Computed values

MoS2Se6W3 (Pm, #6) by PET-MAD-S 1.6+D3(BJ) (machine-learned potential) => cell volume per atom 20.0 Å³ per atom
Ni4GeSi3 (R3), -0.5% biaxial strain in the (0001) plane by DFT-PBEsol => density of electronic states g(E) within roughly 0.2 eV on either side of the Fermi level 0.339 states/eV per atom, E_strained − E_unstrained 0.508 meV per atom, mean in-plane stress (negative in compression) -1.334 GPa
hexagonal lithium iodide by DFT-PBEsol => ΔE_f -1.37 eV per atom [expt.: LiI (NaCl type, Fm-3m): formation enthalpy = -64.6 kcal/mol (298 K)]
L11 CoPt (R-3m) by vdW-DF-C09 => density of electronic states g(E) within roughly 0.2 eV on either side of the Fermi level 1.053 states/eV per atom, mean magnitude of the group velocity on the Fermi surface 3.959 10⁵ m/s, electron spin polarization in an energy window around E_F -64.65 %, maximum local spin moment 1.823 Bohr magnetons, energy relative to the P4/mmm phase 59.01 meV per atom [expt.: CoPt (P4/mmm): ordered moment = 1.7 μB (for Co, on a powder)]
AsBaLi (P-6m2, #187), +1.2% biaxial strain in the (0001) plane by SevenNet-l3i5 (machine-learned potential) => cell volume per atom 28.3 Å³ per atom
BaFe2O4 (barium monoferrite) (P6_322, #182) by LAK => calculated lowest direct bandgap 3.184 eV
Cl3K2Na (P-3m1, #164), +1.5% biaxial strain in the (0001) plane by DFT-PBE => cell volume per atom 29.3 Å³ per atom
Al3PAs2 (I-4m2), +1.5% uniaxial strain along [100] by DFT (LDA) => lowest zone-center optical phonon frequency (negative if imaginary) 90.47 cm⁻¹, mean electronic dielectric constant ε_∞ 9.144, long-wavelength refractive index n_∞ averaged over polarisation directions 3.024
Ta2As3P (Cm), +2% uniaxial strain along [001], other dimensions held by DFT-PBEsol => lowest zone-center optical phonon frequency (negative if imaginary) 124.1 cm⁻¹
beta-MoSi2 (P6222) by DFT-r2SCAN => calculated band gap E_g 0.16 eV
AlB3P4 (P-4m2, #115) by RPBE (remark: doubtful: it includes the strain energy of another functional's geometry) => ΔE_f -0.28 eV per atom
Al2O6TiY (I-42m, #121) by SevenNet-l3i5 (machine-learned potential) => ΔE_f -2.93 eV per atom
Cd2SeSnTe2 (P3m1, #156) by r2SCAN+rVV10 => density of electronic states g(E) within roughly 0.2 eV on either side of the Fermi level 0.115 states/eV per atom
Fe2NiPt3 (Pmm2, #25) by MACE-MPA-0 (machine-learned potential) => cell volume per atom 13.9 Å³ per atom
Al4Cr3Sn6 (Ama2, #40) by DFT-PBE => cell volume per atom 19.8 Å³ per atom
AlGa5N6 (Cm, #8), +0.8% biaxial strain in the (010) plane by SevenNet-l3i5 (machine-learned potential) => cell volume per atom 11.7 Å³ per atom
Sb4Sn3 (P6_3/m, #176) by PET-OMAD-S (machine-learned potential) => ΔE_f 0.20 eV per atom
As2NbO10Ta (Pm, #6) by PET-MAD-S 1.6 (machine-learned potential) => cell volume per atom 12.4 Å³ per atom
HfI8Ti (P2, #3), +1% uniaxial strain along [010] by PBE+D3(BJ) => calculated lowest direct bandgap 1.097 eV
Mo3Te8W (Imm2, #44) by DFT-r2SCAN (remark: doubtful) => conduction-band effective mass 0.55 mₑ
Co2GaO4 (I4_1/amd, #141) by PBE+U => maximum local spin moment 2.940 Bohr magnetons
TiSiC2 (P3m1) by GW (G₀W₀@PBEsol) => calculated band gap E_g 1.67 eV
AlSb (F-43m) by PET-OMat-S (machine-learned potential) => Hill shear modulus 28.21 GPa, isotropic Young's modulus in the Voigt–Reuss–Hill (VRH) scheme 71.06 GPa, elastic modulus C11 75.05 GPa, elastic modulus C12 36.37 GPa, elastic modulus C44 36.34 GPa, polycrystalline Poisson's ratio ν (Hill average) 0.260 [expt.: shear modulus = 31.9 GPa, Young's modulus = 79.4 GPa (zincblende, isotropic polycrystal average), C11 = 89.39 GPa (sphalerite, 300 K, ultrasonic wave propagation), C12 = 44.27 GPa (single crystal, 300 K), C44 = 41.6 GPa (300 K), Poisson's ratio = 0.268 (isotropic average of measured elastic constants)]
Co2SiO4 (cobalt(II) orthosilicate) (Fd-3m, #227), +2.4% biaxial strain in the (110) plane by rigid-ion Morse (force field) => E_strained − E_unstrained 11.19 meV per atom, mean in-plane stress (negative in compression) 7.434 GPa